Calculated properties

[r2SCAN+U] Al2 Bi1 Mo2 O12 Sm1 [Pc]: cell volume per atom = 11.4 A^3/atom
[r²SCAN] Co4 In11 Ti1 [P2/m]: cell volume per atom = 20.1 A^3/atom
[r2SCAN+rVV10] As1 In1 Sn3 [Pmn2_1]: cell volume per atom = 32.2 A^3/atom
[r²SCAN] Nb1 Re1 Te1 [F-43m]: cell volume per atom = 20.2 A^3/atom
[r2SCAN+rVV10] MgSi(BO3)F3 [R3]: cell volume per atom = 8.8 A^3/atom
[r²SCAN] Li2AcAlS4 [Ama2]: cell volume per atom = 21.6 A^3/atom
[r²SCAN] As2 Be3 Si1 Te2 [Cmm2]: cell volume per atom = 20.7 A^3/atom
[r²SCAN] Mg4 Pd1 Rh1 [P4/nbm]: cell volume per atom = 18.6 A^3/atom
[r²SCAN] Mo4TcSiB2 [I4/mcm]: cell volume per atom = 12.4 A^3/atom
[HSE] Cd1 O6 Sn2 Sr1 [R3]: cell volume per atom = 13.8 A^3/atom
[GGA-PBEsol] Ca1 N3 Zr2 [P-3m1]: cell volume per atom = 12.5 A^3/atom
[r2SCAN+rVV10] As1 Ge1 Sb1 Te1 [R3m]: cell volume per atom = 27.0 A^3/atom
[r2SCAN+rVV10] CuAgAsP3 [P-1]: cell volume per atom = 18.0 A^3/atom
[r²SCAN] Li1 N4 Ti1 V1 Zn1 [Pc]: cell volume per atom = 11.5 A^3/atom
[r2SCAN+rVV10] Bi2 Ga2 Sn1 [I4/mmm]: cell volume per atom = 25.8 A^3/atom
[r2SCAN+rVV10] ordered NiW0.5Mo0.5Se2Cl2 [P-6m2]: cell volume per atom = 20.2 A^3/atom
[rev-vdW-DF2] C3 In1 Te1 [P-6m2]: cell volume per atom = 20.3 A^3/atom
[r²SCAN] Al1 O3 Sb1 [R-3]: cell volume per atom = 14.8 A^3/atom
[optB86b-vdW] Ge1 Se1 [Pbam]: cell volume per atom = 23.9 A^3/atom; vs experimental value: Ge1 Se1 (Pnma): volume 22.91 Å³/atom (diffraction)
[r²SCAN] Mn3Fe4Co8Ga [Pm-3m]: cell volume per atom = 11.5 A^3/atom
[r2SCAN+rVV10] wurtzite InSb: cell volume per atom = 34.8 A^3/atom; vs experimental value: InSb (F-43m): volume 34.12 Å³/atom (diffraction)
[GGA-PBEsol] Be1 Mo1 Si1 [Fdd2]: cell volume per atom = 12.2 A^3/atom
[r2SCAN+D4] I8 Nb3 [P3m1]: cell volume per atom = 33.5 A^3/atom; vs experimental value: I8 Nb3 (R-3m): volume 31.62 Å³/atom (diffraction)
[r2SCAN+U+rVV10] Nb2 O6 V1 [P4_2/mnm]: cell volume per atom = 11.4 A^3/atom
[r2SCAN+rVV10] Cs2Tl2PdSn2Te9 [Fmmm]: cell volume per atom = 35.2 A^3/atom
[r²SCAN] K14TlY10Sc5S30 [C2/m]: cell volume per atom = 25.0 A^3/atom
[r²SCAN] Al2 Mg1 O10 Si3 [P-1]: cell volume per atom = 9.3 A^3/atom
[r²SCAN] Hf1 O8 W2 [C2/c]: cell volume per atom = 15.8 A^3/atom
[r²SCAN] HfB [I41/amd]: cell volume per atom = 12.9 A^3/atom
[r²SCAN] krutaite (CuSe2): cell volume per atom = 19.2 A^3/atom; vs experimental value: CuSe2 (Pnnm): volume 19.43 Å³/atom (diffraction)
[r2SCAN+rVV10] La3GeSe2 [Immm]: cell volume per atom = 29.1 A^3/atom
[PBE0] rock-salt CaO [Fm-3m]: cell volume per atom = 13.8 A^3/atom; vs experimental value: volume 13.97 Å³/atom (293 K, diffraction)